{"compound": "EuPb", "space_group": "P4/mmm", "method": "PBE", "formation enthalpy [eV/atom]": -0.6}
{"compound": "RuOsIr2", "space_group": "R-3", "method": "r2SCAN", "shear modulus [GPa]": 242, "E [GPa]": 599}
{"compound": "arsenopyrite-type rhodium diantimonide", "method": "HSE06", "calculated band gap [eV]": 0.1}
{"compound": "Cu2GeSe3", "space_group": "C2", "method": "r2SCAN", "formation enthalpy [eV/atom]": -0.2, "observed": "Cu2GeSe3 (Cc): formation enthalpy -173.9 kJ/mol (powder, 298 K, EMF with a solid Cu+ electrolyte)"}
{"compound": "Pd3I4Cl2", "space_group": "#98", "method": "PBE", "magnetic moment per atom [Bohr magnetons per atom]": 0.0}
{"compound": "KBaTa2S6", "space_group": "P-6m2", "method": "r²SCAN+rVV10", "atomic volume [Å3/atom]": 24}
{"compound": "K2CoGeO4", "space_group": "#82", "method": "r²SCAN+U", "maximum local magnetic moment [μB]": 2.50, "magnetization [T]": 0.29, "energetic preference for ferromagnetism over the lowest-lying alternative ordering [meV per magnetic atom]": 0.0}
{"compound": "NaCuV2O6", "space_group": "#148", "method": "the RPA on the volume (on PBEsol's orbitals)", "RPA atomic volume [Å3/atom]": 10.57}
{"compound": "Ge3N4 (germanium(IV) nitride)", "space_group": "#156", "method": "r2SCAN", "ρ [g cm⁻³]": 5.87, "atomisation energy per atom [eV/atom]": 4.13, "observed": "Ge3N4 (rhombohedral, R-3): density 5.29 g/cm³ (X-ray)"}
{"compound": "Cs2PtBr5", "space_group": "P4/mmm", "method": "r²SCAN+rVV10", "formation enthalpy [eV/atom]": -1.3}
{"compound": "LiClO3 (lithium chlorate)", "space_group": "#1", "method": "r2SCAN", "ρ [g cm⁻³]": 2.35, "energy relative to competing phases [meV/atom]": 141, "atomisation energy per atom [eV/atom]": 2.98, "observed": "LiClO3 (phase not stated): density 2.631 g/cm³ (293 K)"}
{"compound": "Y2Mn2AsPO2", "space_group": "#99", "method": "r2SCAN", "maximum local magnetic moment [μB]": 3.66, "magnetization [T]": 0.00, "energetic preference for ferromagnetism over the lowest-lying alternative ordering [meV per magnetic atom]": -510}
{"compound": "CaBr2F8", "space_group": "P4/mcc", "method": "BEEF-vdW", "atomic volume [Å3/atom]": 19}
{"compound": "ZnCl2 (zinc dichloride)", "space_group": "#58", "method": "r2SCAN", "formation enthalpy [eV/atom]": -1.3, "observed": "ZnCl2 (tetragonal): formation enthalpy -415.1 kJ/mol, or -1.434 eV/atom (298 K)"}
{"compound": "RbBiF6", "space_group": "P42/m", "method": "PBE0", "calculated direct band gap [eV]": 6.48, "bandgap calculated with spin–orbit coupling (SOC) [eV]": 6.52, "ρ [g cm⁻³]": 4.19, "energy relative to competing phases [meV/atom]": -95}
{"compound": "LuMoO4(OH)", "space_group": "#2", "method": "r2SCAN", "formation enthalpy [eV/atom]": -2.6}
{"compound": "Ba3Ho2O6", "space_group": "#167", "system": "compare: mixture", "method": "PBEsol", "remark": "4f levels left out", "PBEsol equilibrium volume [Å3/atom]": 17.24, "PBEsol formation energy [eV/atom]": -3.095}
{"compound": "ScMnBe4", "space_group": "#216", "system": "double counting: fixed, kelvin: 600", "method": "PBEsol+DMFT at 600 K with a fixed double counting", "magnetic-ion character at the poorer band edge in DMFT, set to 0 if gapless or if a wide band determines the gap [%]": 0.0}
{"compound": "Li3CaMg2Bi3", "space_group": "#44", "method": "HSE06", "calculated band gap [eV]": 1.3}
{"compound": "olivine-type Mg2SiS4", "space_group": "Pnma", "method": "the Wannier-Mott model (on r²SCAN's masses and permittivity)", "remark": "by the Wannier-Mott model", "calculated binding energy of the exciton associated with the optical gap [eV]": 0.20}
{"compound": "AlSiP", "space_group": "#156", "method": "r2SCAN", "calculated band gap [eV]": 1.3}
{"compound": "K2BeFeO4", "space_group": "#82", "method": "r2SCAN", "formation enthalpy [eV/atom]": -1.9}
{"compound": "SrZn2Sb2", "space_group": "#164", "method": "r2SCAN", "atomic volume [Å3/atom]": 27, "observed": "volume 27.06 Å³/atom (diffraction)"}
{"compound": "SrCa3Cu", "space_group": "#63", "method": "r2SCAN", "formation enthalpy [eV/atom]": 0.0}
{"compound": "Na2LiRu2P2", "space_group": "#139", "method": "r2SCAN", "ρ [g cm⁻³]": 3.94, "atomisation energy per atom [eV/atom]": 3.83, "N(EF) [per eV per atom]": 0.57}
{"compound": "Tl2O (thallous oxide)", "space_group": "#166", "method": "rev-vdW-DF2", "atomic volume [Å3/atom]": 24, "observed": "volume 22.51 Å³/atom (diffraction)"}
{"compound": "ScTi2Se4", "space_group": "#12", "method": "r2SCAN", "magnetic moment per atom [Bohr magnetons per atom]": 0.3}
{"compound": "LiMn8Ge3", "space_group": "#44", "method": "r2SCAN", "maximum local magnetic moment [μB]": 3.78, "magnetization [T]": 0.34, "absolute spin polarisation at the Fermi level [%]": 57, "energetic preference for ferromagnetism over the lowest-lying alternative ordering [meV per magnetic atom]": -166.1}
{"compound": "GeSi2O6", "space_group": "#24", "method": "HSE06", "calculated band gap [eV]": 6.7}
{"compound": "NaCuZrS3", "space_group": "#63", "method": "r²SCAN+rVV10", "magnetic moment per atom [Bohr magnetons per atom]": 0.0}
{"compound": "VF3 (vanadium(III) fluoride)", "space_group": "#62", "method": "a test of r²SCAN+U+rVV10's magnetic order (no splitting calculated)", "average altermagnetic splitting ⟨ΔE⟩ from HSE06 [eV]": 0.000}
{"compound": "BiFeO3 (BFO)", "space_group": "#54", "method": "r²SCAN+rVV10", "atomic volume [Å3/atom]": 16, "observed": "BiFeO3 (R3c): volume 12.40 Å³/atom (10 K, diffraction)"}